With DFT (PBE), we obtain for Au2AsPO8 (C2, No. 5) a lattice parameter a of 7.879 Å, a lattice parameter b of 6.258 Å, a unit-cell edge length c of 7.830 Å, a ρ of 5.457 g/cm3, a mean nearest-neighbor separation of 1.706 Å and a β (conventional cell) of 98.22 degrees.
With DFT (r2SCAN), we obtain for NbO2 (niobium dioxide) (I4_1/amd, No. 141) (under biaxial strain of -1% in the (001) plane) a lattice parameter a of 3.974 Å, a unit-cell edge length c of 8.832 Å, a ρ of 5.949 g/cm3, a mean nearest-neighbor separation of 1.987 Å, a min. O–1NN distance of 1.987 Å and a first-shell O bond distance (max.) of 2.160 Å. As measured, unstrained NbO2 (I41/a) has a density of 5.9 g/cm³ (single crystal, 293 K).
Calculations on Al2Ga3N5 (I-4m2, No. 119) (+0.5% [001] uniaxial strain) with DFT (PBE) yield a lattice parameter a of 3.172 Å, a unit-cell edge length c of 22.51 Å, a ρ of 4.884 g/cm3, a mean nearest-neighbor separation of 1.938 Å, a min. N–1NN distance of 1.911 Å and a first-shell N bond distance (max.) of 1.970 Å.
Calculations on CdI2-type iron(II) bromide (+1% [11-20] uniaxial strain) with rev-vdW-DF2 yield a lattice parameter a of 3.676 Å, a unit-cell edge length c of 6.198 Å, a ρ of 4.906 g/cm3, a mean nearest-neighbor separation of 2.598 Å, a min. Br–1NN distance of 2.598 Å and a first-shell Br bond distance (max.) of 2.609 Å. Experiment gives unstrained FeBr2 (CdI2 type, P-3m1) a = 3.74 Å. Experiment gives unstrained FeBr2 (P-3m1) a density of 4.64 g/cm³ (298 K).
Calculations on MgO (Fm-3m) (+3% biaxial strain in the (111) plane) with DFT (PBEsol) yield a lattice parameter a of 4.279 Å, a ρ of 3.419 g/cm3, a mean nearest-neighbor separation of 2.140 Å, a min. Mg–1NN distance of 2.140 Å, a first-shell Mg bond distance (max.) of 2.140 Å and a strain perpendicular to the (111) plane of -1.085 %. When unstrained MgO (fcc, Fm-3m) is measured, a = 4.2 Å. When unstrained MgO (periclase, Fm-3m) is measured, the density is 3583 kg/m³, or 3.583 g/cm³.
Calculations on NbTaN2 (Cm, No. 8) with DFT (r2SCAN) yield a lattice parameter a of 13.26 Å, a lattice parameter b of 3.162 Å, a unit-cell edge length c of 5.461 Å, a ρ of 9.608 g/cm3, a mean nearest-neighbor separation of 1.970 Å and a β (conventional cell) of 114.3 degrees.
With rev-vdW-DF2, we obtain for SnGeBi2Te5 (R3m, No. 160) (under biaxial strain of +2.4% in the (0001) plane) a lattice parameter a of 4.456 Å, a unit-cell edge length c of 53.24 Å, a ρ of 6.787 g/cm3, a mean nearest-neighbor separation of 3.054 Å, a min. Te–1NN distance of 2.913 Å and a first-shell Te bond distance (max.) of 3.315 Å.
With DFT (PBE), we obtain for Nb4Ta2AsP5 (Cm, No. 8) a lattice parameter a of 11.95 Å, a lattice parameter b of 3.353 Å, a unit-cell edge length c of 10.13 Å, a ρ of 8.216 g/cm3, a mean nearest-neighbor separation of 2.546 Å and a β (conventional cell) of 106.4 degrees.
With DFT (PBEsol), we obtain for Ga3Al2Sb3Bi2 (R3m) (+1% biaxial strain in the (0001) plane) a lattice parameter a of 4.437 Å, a unit-cell edge length c of 53.51 Å, a ρ of 5.715 g/cm3, a mean nearest-neighbor separation of 2.685 Å, a min. Ga–1NN distance of 2.654 Å and a first-shell Ga bond distance (max.) of 2.736 Å.
With PBE+U, we obtain for Nb2Mn3O8 (C2/c, No. 15) a lattice parameter a of 9.351 Å, a lattice parameter b of 8.525 Å, a unit-cell edge length c of 9.757 Å and a β (conventional cell) of 114.6 degrees.
With DFT (PBE), we obtain for In3Li5O4 (C2/m) a lattice parameter a of 8.452 Å, a lattice parameter b of 6.665 Å, a unit-cell edge length c of 6.109 Å, a ρ of 4.388 g/cm3, a mean nearest-neighbor separation of 2.012 Å and a β (conventional cell) of 103.0 degrees.
With DFT (PBE), we obtain for SnPSe3 (P2_1/c, No. 14) (-2% [100] uniaxial strain) a lattice parameter a of 6.815 Å, a lattice parameter b of 7.904 Å, a unit-cell edge length c of 12.04 Å, a ρ of 4.759 g/cm3, a mean nearest-neighbor separation of 2.351 Å and a min. P–1NN distance of 2.201 Å. As measured, SnPSe3 (P21/c) has a = 6.808, b = 7.682, c = 11.667 Å (single crystal, 293 K, single-crystal X-ray diffraction, on the paper's own axes). As measured, unstrained SnPSe3 (P21/c) has a density of 5.056 g/cm³ (single crystal, calculated from X-ray cell).